rhombohedral barium metastannate(11-20) slab [R-3], thickness t = 8.5 Å; r2SCAN; theoretical energy gap 2.9 eV [lab value: bulk BaSnO3 (cubic perovskite, Pm-3m): band gap 3.17 eV (single crystal, 5 K, optical absorption)]
layered lithium chromite, P<sub>O</sub>, 1 in every 14 substituted; WC (remark: not the ground state); total spin magnetic moment of the cell 20 Bohr magnetons; maximum local spin moment 2.677 Bohr magnetons
Hf2Ti5N7 [R-3m], Pb substituting for Ti (site 3 of 3), 6.67% Pb; r²SCAN+SOC; D(E) averaged from about 0.4 eV below to about 0.4 eV above E<sub>F</sub> 0.375 states/eV per atom
monoclinic TaPtS<sub>2</sub>Se<sub>2</sub> [Cm], isolated sheet, 1L; HSE12s; theoretical energy gap 0.0 eV
orthorhombic Sr<sub>2</sub>Ag<sub>4</sub>GaSn<sub>3</sub> [C222], Na<sub>Sr</sub>, 1 in every 6 substituted; BEEF-vdW; energy of substitution 1.6 eV
cubic Sr<sub>15</sub>TaO<sub>16</sub> [Im-3m]; OFR2 (remark: doubtful); maximum local spin moment 0.109 Bohr magnetons
rhombohedral Ba<sub>4</sub>La<sub>3</sub>YTe<sub>8</sub> [R-3m], La<sub>i</sub><sup>0</sup>, 32-atom simulation cell; HSE06; D(E) averaged from about 0.4 eV below to about 0.4 eV above E<sub>F</sub> 0.443 states/eV per atom
orthorhombic Mn<sub>2</sub>AlGa<sub>5</sub> [C222]; PBEsol; volume per atom 14 A^3/atom
B2 NiMn [Pm-3m], Pt substituting for Mn, 1 in 16; LDA; D(E) averaged from about 0.4 eV below to about 0.4 eV above E<sub>F</sub> 0.908 states/eV per atom; near-E<sub>F</sub> spin polarization -21.46 %; total spin magnetic moment of the cell 64.98 Bohr magnetons; maximum local spin moment 3.409 Bohr magnetons
Ga8Al3 [C2/m]; PBEsol; D(E) averaged from about 0.4 eV below to about 0.4 eV above E<sub>F</sub> 0.375 states/eV per atom
monoclinic TiSe<sub>2</sub>S [P2<sub>1</sub>/m]; HSE06+D3; theoretical density 4.821 g/cm^3; average distance from each atom to its closest neighbor 2.346 Å; unit-cell parameter a 5.131 Å; b-axis length 3.491 Å; lattice parameter c 9.239 Å; conventional-cell β 98.10 degrees
tetragonal stannous selenide(1 1 0) slab [I4/mmm], thickness t = 6.0 Å; r2SCAN; surface energy γ 0.1 J/m²